Simulation summary

1. rhombohedral BaPbTi2O6 (space group R3m): PBE calculated E_gap 2.59 eV
2. (110) cubic BeTe surface (space group F-43m), d_slab = 17.8 Å: HSE06@PBE calculated E_gap 2.23 eV; vs measured: bulk BeTe (zinc blende, F-43m): band gap 2.8 eV (300 K, indirect, optical reflection)
3. zircon (ZrSiO4): HSE06@PBE calculated E_gap 6.82 eV; vs measured: band gap 7.1 eV (estimate from synchrotron-excited luminescence spectra)
4. (001) orthorhombic TiMo2 surface (space group Fmmm), d_slab = 6.6 Å: LDA calculated E_gap 0.00 eV
5. (001) monoclinic YNbO4 surface (space group P2/c), d_slab = 7.9 Å: PBE0@PBE calculated E_gap 6.33 eV; vs measured: bulk YNbO4 (C2/c): band gap 4.1 eV
6. (10-10) wurtzite AlN surface, d_slab = 5.4 Å: HSE06@PBE calculated E_gap 3.80 eV; vs measured: bulk AlN (wurtzite, P63mc): band gap 6.02 eV (298 K)
7. ZrTiSi2, (100) film, about 8 Å thick (on the ordered crystal's own axes), with Ta for the outermost Ti: HSE06 calculated E_gap 0.00 eV
8. InS (space group P63/mmc), sheet, 2 layers: HSE06 calculated E_gap 2.30 eV; vs measured: bulk InS (orthorhombic, Pnnm): band gap 1.9 eV
9. monoclinic ordered Al0.5In0.5N (space group Cm): GW (G0W0 from PBE) calculated E_gap 1.95 eV; vs measured: Al0.5In0.5N (alloy, wurtzite, P63mc): optical gap 2.56 eV (film, sputtered on sapphire, degenerate n-type 10^20-10^21 cm-3, Burstein-Moss shifted)
10. monoclinic ordered In0.75Ga0.25Se (space group Cm): revPBE+D3(BJ) calculated E_gap 0.38 eV
11. LaSe, (001) film, about 9 Å thick: PBE calculated E_gap 0.00 eV
12. (110) zinc-blende HgSe surface, d_slab = 6.5 Å: PBEsol calculated E_gap 0.66 eV; vs measured: bulk HgSe (F-43m): band gap 0.0 eV (zero-gap material)
13. (11-20) rhombohedral ordered MgS0.25Se0.75 surface (space group R3m), d_slab = 8.2 Å: LDA calculated E_gap 2.82 eV
14. (100) orthorhombic MgW surface (space group Cmmm), d_slab = 6.7 Å: PBE calculated E_gap 0.00 eV
15. (111) diamond cubic Si surface (space group Fd-3m), 9.4 Å layer with hydrogen surface passivation: HSEsol calculated E_gap 1.68 eV; vs measured: bulk Si (Fd-3m): band gap 1.1 eV (bulk)
16. (001) monoclinic OsSbS surface (space group P21/c), d_slab = 11.6 Å: HSE06 calculated E_gap 0.00 eV; vs measured: bulk OsSbS (P21/c): band gap 1.2 eV (thermal gap, from data above 700 K, resistivity vs temperature)
17. (11-20) trigonal ordered CdS0.5Te0.5 surface (space group P3m1), d_slab = 8.7 Å: HSE06 calculated E_gap 2.43 eV
18. GeSiN2O (space group Cm): HSE06 calculated E_gap 5.01 eV
19. CdZnTe2, (110) film, about 9 Å thick, with Se for the outermost Te: HSE06@PBE calculated E_gap 1.99 eV
20. RuNiSi2 (space group Pmn21), (100) surface, 9.0 Å film: rVV10 calculated E_gap 0.00 eV
21. tetragonal LaYN2 (space group P4/mmm): PBE calculated E_gap 0.00 eV
22. GaAl4As5 (space group Imm2), (100) surface, 6.0 Å film: HSE06@PBE calculated E_gap 0.83 eV
23. TiVO4 (space group Cmmm), (100) surface, 6.4 Å film: LDA calculated E_gap 0.00 eV
24. InAlPAs (space group R3m), (11-20) surface, 10.1 Å film: PBE calculated E_gap 0.88 eV
25. gamma-GaSe (space group R3m), two-dimensional structure, layer count 4: HSE06@PBE calculated E_gap 1.78 eV; vs measured: GaSe (R3m): band gap 3.5 eV (film, doped, 1 layer, 77 K, Scanning tunnelling spectroscopy)
26. orthorhombic ordered GeSe0.5S0.5 (space group Pmc21), two-dimensional structure, 1-layer-thick film: HSE06@PBE calculated E_gap 1.82 eV; vs measured: bulk GeSe0.5S0.5 (alloy, Pnma): band gap 1.38 eV (polarised absorption and photoreflectance)
27. N-melilite (Y2Si3N4O3): HSE06 calculated E_gap 4.12 eV
28. WS2, two-dimensional structure: HSE06@PBE calculated E_gap 2.49 eV
29. (010) orthorhombic ordered ZnS0.6Se0.2Te0.2 surface (space group Imm2), d_slab = 5.9 Å: r2SCAN calculated E_gap 1.85 eV
30. Cs2Au2Br3Cl3 (space group Fmm2), (110) surface, 4.0 Å film: HSE06@PBE (remark: doubtful: the k-mesh, or the interpolation on it, may be too coarse) calculated E_gap 2.29 eV
31. orthorhombic SnSi11 (space group Pmm2): GLLB-SC calculated E_gap 0.48 eV
32. ferroelectric NaNO2: HSE06 calculated E_gap 4.40 eV; vs measured: optical gap 3.14 eV (293.15 K, optical absorption edge)